B2 nickel monoaluminide (Pm-3m), at p = 4 GPa
functional: SCAN
volume per atom: 11.3 Å^3/atom
measured: NiAl (Pm-3m) at ambient pressure: volume 11.96 Å³/atom (diffraction)

Mg2ScVO6 (Cc)
functional: PBE
volume per atom: 11.9 Å^3/atom